Ca3AsI3 perovskite / DFT (PBEsol) / formation energy: -1.59 eV per atom
K2OsCl5Br (I4mm), +1.5% biaxial strain in the (001) plane / DFT (PBE) / density of states within about 0.2 eV of the Fermi level: 0.635 states/eV per atom / spin polarisation near the Fermi level: -99.96 % / largest spin moment on one atom: 1.457 μB / energy relative to the unstrained cell: 0.548 meV/atom / mean in-plane stress, positive in tension: 0.234 GPa
WMoN2 (P3m1) / PET-MAD-S 1.6 (machine-learned potential) / lowest optical phonon at the zone centre (negative if imaginary): 78.70 cm⁻¹
YIn2GaSb4 (Pmm2, orthorhombic) / DFT (r2SCAN) / density of states within about 0.2 eV of the Fermi level: 0.442 states/eV per atom
TiN / RPBE / volume: 9.7 Å³ per atom; vs experiment: volume 9.51 Å³/atom (diffraction)
ordered CoGa0.5Al0.5 (P4/mmm, tetragonal), +2% biaxial (110) strain at constant perpendicular cell length / DFT (PBE) / density of states within about 0.2 eV of the Fermi level: 0.570 states/eV per atom / mean Fermi velocity: 2.430 10⁵ m/s / energy relative to the unstrained cell: 11.75 meV/atom / mean in-plane stress, positive in tension: 7.702 GPa
Cs2SnPbCl3Br3 (Pm, monoclinic), at 4.5 gigapascals / LAK / hole mass (harmonic mean over directions): 0.253 m_e
Pb2TiRuO6 (Pmm2, orthorhombic), (001) biaxial strain, ε = -0.8% / vdW-DF-cx / largest spin moment on one atom: 0.353 μB
Pd6Si2Ge (P3, trigonal) / PW91 (remark: doubtful: it includes the strain energy of another functional's geometry) / energy relative to the P-6 order: 17.67 meV/atom
AlB5N3P3 (Amm2, orthorhombic) / rVV10 / calculated band gap: 0.00 eV
KYTi2O6 (I-42m, tetragonal) / DFT (PBEsol) / calculated smallest direct gap: 2.114 eV
MgZnSe2 (P3m1), +1.6% biaxial strain in the (0001) plane, other dimensions held / PET-MAD-S 1.6 (machine-learned potential) / lowest optical phonon at the zone centre (negative if imaginary): 59.08 cm⁻¹
omega-phase Ti / DFT (PBEsol) (remark: without LO-TO splitting) / highest zone-center phonon: 223 cm⁻¹
zinc blende BaS / RPBE (remark: doubtful: it includes the strain energy of another functional's geometry) / energy relative to the rocksalt structure: 165.2 meV/atom
AuCu5Sn6 (C2/m, monoclinic), (010) biaxial strain, ε = +1.5% / DFT (PBE) / density of states within about 0.4 eV of the Fermi level: 0.389 states/eV per atom / energy relative to the unstrained cell: 2.751 meV/atom / mean in-plane stress, positive in tension: 1.490 GPa
Pt2Si3 (P63/mmc) / DFT (r2SCAN) / formation energy: -0.54 eV per atom
Mn2SeSO8 (Amm2, orthorhombic), without spin polarization / DFT (r2SCAN) / energy relative to the ferromagnetic start: 2623 meV per Mn atom
HfMoN2Cl2, atomically thin sheet / DFT (PBEsol) (remark: doubtful) / work function: 4.80 eV
Pd / revPBE / bulk modulus: 153 GPa; vs experiment: bulk modulus 181 GPa
VS2, atomically thin sheet, lattice fixed to that of TaS2 / DFT (PBEsol) / density of states within about 0.2 eV of the Fermi level: 0.423 states/eV per atom / spin polarisation near the Fermi level: -46.01 % / largest spin moment on one atom: 0.798 μB
BeZnO2 (Pmn21) / PBEsol+D3 / calculated smallest direct gap: 2.195 eV
MgGe2TeO6 (Fm-3m) / DFT (PBE) / volume: 12.1 Å³ per atom
YCoAl4 (Cmcm) / DFT (PBE) / formation energy: -0.51 eV per atom
calcite-type MnCO3 / DFT (PBEsol) / volume: 10.1 Å³ per atom; vs experiment: volume 10.32 Å³/atom (diffraction)
ordered Sn0.75Ge0.25O2 (Cmmm, orthorhombic) / MACE-MPA-0+D3(BJ) (machine-learned potential) / volume: 11.6 Å³ per atom
Sb2OS2, atomically thin sheet, uniaxially strained in-plane by +1.2%, normal to a shortest lattice vector / DFT (PBEsol) / electron affinity: 3.49 eV
ordered Sn0.4Si0.1Ge0.5 (Imm2, orthorhombic), (001) biaxial strain, ε = +3% / DFT (r2SCAN) / lattice constant a: 4.374 Å / lattice constant b: 4.378 Å / lattice constant c: 29.46 Å / density: 5.099 g/cm³ / mean distance to the nearest neighbour: 2.602 Å / shortest distance from Sn to its first shell of neighbours: 2.631 Å
BaCrAlO4 (C2) / PBE+U / volume: 15.8 Å³ per atom
CdV2O6 (Fm-3m, cubic) / PET-MAD-S 1.6+D3(BJ) (machine-learned potential) / shear modulus (Hill average): 101.0 GPa / Young's modulus (Hill average): 263.0 GPa / elastic constant C11: 416.4 GPa / elastic constant C12: 124.8 GPa / elastic constant C44: 78.64 GPa / Poisson's ratio (Hill average): 0.302
L12 Pd3Fe (Pm-3m, cubic) / DFT (PBEsol) (remark: doubtful: it includes the strain energy of another functional's geometry) / formation energy: -0.07 eV per atom; vs experiment: formation enthalpy -63.99 kJ/mol (high-temperature direct synthesis calorimetry)
cubic BaTiO3 (Pm-3m), started as Pm-3m / DFT (PBE) / calculated band gap: 1.74 eV; vs experiment: band gap 3.41 eV (thermal gap from high-temperature equilibrium conductivity (above 600 C), conductivity minimum vs PO2)
Al3Cu2 (P-3m1, trigonal) / DFT (PBE) / density of states within about 0.2 eV of the Fermi level: 0.265 states/eV per atom